{"compound": "La₄Pd₃Sn", "space_group": "Pmm2", "method": "DFT-r2SCAN", "volume [Å³ per atom]": 27.4}
{"compound": "ScFe4Ru", "space_group": "F-43m", "method": "DFT-r2SCAN", "volume [Å³ per atom]": 13.6}
{"compound": "Pd₃SnSb₂", "space_group": "P2₁/m", "method": "DFT-r2SCAN", "volume [Å³ per atom]": 20.4}
{"compound": "RbMgVO4", "space_group": "F-43m", "method": "DFT-r2SCAN", "volume [Å³ per atom]": 20.6}
{"compound": "ScMgGaSn", "space_group": "Pmmm", "method": "DFT-r2SCAN", "volume [Å³ per atom]": 20.3}
{"compound": "BaYAuS₃", "space_group": "Cmcm", "method": "DFT-r2SCAN", "volume [Å³ per atom]": 24.3}
{"compound": "VFe₄Sn", "space_group": "F4̄3m", "method": "DFT-r2SCAN", "volume [Å³ per atom]": 13.9}
{"compound": "SrPdGa4", "space_group": "Cmcm", "method": "DFT-r2SCAN", "volume [Å³ per atom]": 19.6}
{"compound": "La₄Ru₂Cu", "space_group": "Cm", "method": "DFT-r2SCAN", "volume [Å³ per atom]": 27.3}
{"compound": "FeSnCl₄", "space_group": "P2₁/c", "method": "r2SCAN+U+rVV10", "volume [Å³ per atom]": 25.1}
{"compound": "Na3YbBr6", "space_group": "C2", "method": "r2SCAN+rVV10", "volume [Å³ per atom]": 29.6}
{"compound": "BaTmAuTe₃", "space_group": "Cmcm", "method": "r2SCAN+rVV10", "volume [Å³ per atom]": 31.1}
{"compound": "CaMgGe", "space_group": "Pnma", "method": "DFT-r2SCAN", "volume [Å³ per atom]": 23.1}
{"compound": "Ba2Ca6Pt", "space_group": "Fm-3m", "method": "DFT-r2SCAN", "volume [Å³ per atom]": 43.7}
{"compound": "LaMnSi2", "space_group": "P21/m", "method": "DFT-r2SCAN", "volume [Å³ per atom]": 19.5, "measured": "LaMnSi2 (Cmcm): volume 18.86 Å³/atom (293 K, diffraction)"}
{"compound": "BiCrS₂", "space_group": "P2/c", "method": "DFT-r2SCAN", "volume [Å³ per atom]": 22.0}
{"compound": "CaZrPt₂", "space_group": "P4/mmm", "method": "DFT-r2SCAN", "volume [Å³ per atom]": 20.3}
{"compound": "Sc₃Ag₂", "space_group": "P4/mmm", "method": "DFT-r2SCAN", "volume [Å³ per atom]": 21.1}
{"compound": "Cu₃NiO(PO₄)₂", "space_group": "P2₁/c", "method": "r2SCAN+U", "volume [Å³ per atom]": 10.6}
{"compound": "TiMnCoGa", "space_group": "F4̄3m", "method": "DFT-r2SCAN", "volume [Å³ per atom]": 13.5}
{"compound": "HfTi₂Te₄", "space_group": "C2/m", "method": "r2SCAN+rVV10", "volume [Å³ per atom]": 25.5}
{"compound": "Cu₂MnSnTe₃S", "space_group": "Cm", "method": "r2SCAN+rVV10", "volume [Å³ per atom]": 26.4}
{"compound": "LaCuSnSe₃", "space_group": "Cmcm", "method": "r2SCAN+rVV10", "volume [Å³ per atom]": 25.3}
{"compound": "Li₄CuNBr₂", "space_group": "Immm", "method": "DFT-r2SCAN", "volume [Å³ per atom]": 17.2}
{"compound": "Cs2NaFe(CN)6", "space_group": "P21/c", "method": "DFT-r2SCAN", "volume [Å³ per atom]": 19.6, "measured": "volume 19.83 Å³/atom (diffraction)"}
{"compound": "Sc₂HfNiIr₂Al₃", "space_group": "Amm2", "method": "DFT-r2SCAN", "volume [Å³ per atom]": 16.5}
{"compound": "Ti3CoIr2", "space_group": "P4/mmm", "method": "DFT-r2SCAN", "volume [Å³ per atom]": 14.4}
{"compound": "SrFe₁₂O₁₉", "space_group": "P6₃/mmc", "method": "r2SCAN+U", "volume [Å³ per atom]": 10.9, "measured": "volume 10.39 Å³/atom (diffraction)"}
{"compound": "NaTl₃Se₂", "space_group": "C2/m", "method": "r2SCAN+rVV10", "volume [Å³ per atom]": 31.2}
{"compound": "PaHSe", "space_group": "P6̄m2", "method": "DFT-r2SCAN", "volume [Å³ per atom]": 17.7}
{"compound": "Li₄Sc₃AlSe₈", "space_group": "R3̄m", "method": "DFT-r2SCAN", "volume [Å³ per atom]": 20.2}
{"compound": "MgMoO₄", "space_group": "I4₁/amd", "method": "DFT-r2SCAN", "volume [Å³ per atom]": 12.5, "measured": "MgMoO4 (C2/m): volume 13.23 Å³/atom (293 K, diffraction)"}